Calculated properties

PET-OMat-S (machine-learned potential) run on SnCdPSb (P1), lead substituting for tin, 1 in 10 finished: ΔE_sub = 0.58 eV
DFT-r2SCAN run on TiZr4C5 (I4/mmm), (110) facet, 4.6 Å film finished: mean NN distance = 2.174 angstrom, geometric slab thickness excluding atomic radii = 2.256 angstrom, minimum interatomic distance = 1.993 angstrom
WC run on YSc2Al (P4/mmm), neutral Al-on-Y antisite, 32-atom cell finished: density of states within about 0.4 eV of the Fermi energy = 1.231 states/eV per atom
DFT-r2SCAN run on Tl3AsSe3 (R3m), (11-20) facet, 4.9 Å film finished: calculated energy gap = 2.06 eV [observed: bulk Tl3AsSe3 (R3m): band gap = 1.3 eV]
DFT-PBEsol run on Pt8Ta (I4/mmm) finished: density of states within about 0.4 eV of the Fermi energy = 0.788 states/eV per atom
DFT (LDA) run on Mn5Nb4Zr (P4/mmm), (110) facet, 6.5 Å film (remark: doubtful: it includes the strain energy of another functional's geometry) finished: surface energy per unit area = 3.05 J/m^2
DFT-HSE06 run on AlLaCa2N (P4/mmm), neutral lanthanum-on-calcium antisite, 30-atom cell finished: density of states within about 0.4 eV of the Fermi energy = 0.563 states/eV per atom
DFT-r2SCAN run on CdHg2S3 (Cc), Se substituting for S (site 3 of 3), 1 in 18 finished: ΔE_sub = 0.03 eV
HSE06+D3(BJ) run on TiGeTe4 (Cmc2_1) finished: calculated max. energy gap near EF = 0.588 eV, calculated E_gap (HOMO-LUMO) = 0.588 eV
HSEsol run on MgSc4Al5 (P4/mmm), (101) surface, 6.2 Å film finished: WF = 3.79 eV
vdW-DF2 run on BaIrPdIn2 (P4/nmm), (100) surface, 4.7 Å film (remark: doubtful) finished: density of states within about 0.2 eV of the Fermi energy = 0.527 states/eV per atom
DFT-r2SCAN run on SnNi6Hf (P4/mmm) finished: unit cell dimension a = 3.697 angstrom, c lattice constant = 7.352 angstrom
HSE12s run on Zr2N2O (C2/m), (010) facet, 6.4 Å film finished: ionization energy = 4.99 eV
BEEF-vdW run on olivine-type CoPO4 (remark: not the ground state) finished: largest local magnetic moment (spin contribution) = 2.951 Bohr magnetons [observed: ordered moment = 3.1 μB (for Co, neutron powder diffraction)]
rVV10 run on AsOF (Pna21), neutral F vacancy, 24-atom cell (remark: doubtful: it relaxed to a cell whose proportions differ from the given one's by over 8%) finished: net magnetic moment of the simulation cell (spin only) = 1 Bohr magnetons, largest local magnetic moment (spin contribution) = 0.203 Bohr magnetons
TASK run on Sc4Pt3Ga (R-3m) finished: density of states within about 0.2 eV of the Fermi energy = 0.455 states/eV per atom
HSE06+D3(BJ) run on Se2F (P1) finished: calculated max. energy gap near EF = 1.884 eV, calculated E_gap (HOMO-LUMO) = 1.884 eV
DFT-PBEsol run on Al6VTa (P4/mmm), hafnium substituting for tantalum, 1 in 4 finished: density of states within about 0.4 eV of the Fermi energy = 0.277 states/eV per atom
DFT-r2SCAN run on TlHgRbCl6 (P312), (11-20) facet, 13.6 Å film finished: electron affinity (EA) = 5.02 eV
DFT-HSE06 run on Zn3NiPt2La3 (P-62m), neutral missing platinum atom, 27-atom cell, from the pure elements (remark: doubtful: it includes the strain energy of another functional's geometry) finished: formation enthalpy = 2.35 eV
DFT-r2SCAN run on Sc5Se4S (I4/m), neutral missing scandium atom (next to 2 S and 4 Se), 30-atom cell finished: average outward breathing displacement of the defect's nearest neighbours = 0.010 angstrom, maximum displacement of a host atom from its unrelaxed position = 0.108 angstrom
optPBE-vdW run on UCuGe (P-6m2), (11-20) surface, 10.2 Å film finished: magnetization M = 0.89 μB per atom
DFT-r2SCAN run on GaAl2In5Ba2 (P-4m2) finished: formation energy from the elements = -0.44 eV/atom
DFT-PBEsol run on Al2AgNi (P4/mmm), (110) facet, 10.2 Å film (remark: doubtful) finished: WF = 4.68 eV
SevenNet-l3i5+D3(BJ) (machine-learned potential) run on RhLiRb2Br6 (P-3m1) (remark: without LO-TO splitting) finished: ω_max(Γ) = 308 cm-1
DFT-r2SCAN run on AlGa3SeTe5 (Cm) finished: calculated energy gap = 0.83 eV
DFT-r2SCAN run on CrRb3H6 (Fm-3m), strontium substituting for rubidium (12-fold site), 1 in 12 (remark: doubtful: the moment doesn't fit the electron count, so bands are partly filled on this k-mesh) finished: net magnetic moment of the simulation cell (spin only) = 11.75 Bohr magnetons, largest local magnetic moment (spin contribution) = 2.332 Bohr magnetons
HISS run on Ga3Cu3SiSe8 (P-4), silver substituting for copper (site 2 of 2), 1 in 6 finished: calculated max. energy gap near EF = 2.574 eV, calculated E_gap (HOMO-LUMO) = 2.574 eV
HSE06+D3(BJ) run on Sn3TiS8 (P-3m1), selenium substituting for sulfur (site 3 of 4), 1 in 24 finished: calculated max. energy gap near EF = 1.314 eV, calculated E_gap (HOMO-LUMO) = 1.314 eV
DFT-PBEsol run on Cu2EuSi2 (I4/mmm) finished: unit cell dimension a = 4.024 angstrom, c lattice constant = 9.828 angstrom, density = 6.995 g/cm³, mean NN distance = 2.517 angstrom, minimum interatomic distance = 2.372 angstrom [observed: a = 4.055, c = 9.918 Å (ThCr2Si2 type, powder, 300 K, X-ray diffraction)]
OFR2 run on BiSnTi4N2 (P-6m2), arsenic substituting for bismuth, 1 in 4 finished: density of states within about 0.4 eV of the Fermi energy = 0.573 states/eV per atom
DFT-r2SCAN run on Mo2Nb2CN3 (P3m1) finished: density of states within about 0.4 eV of the Fermi energy = 0.399 states/eV per atom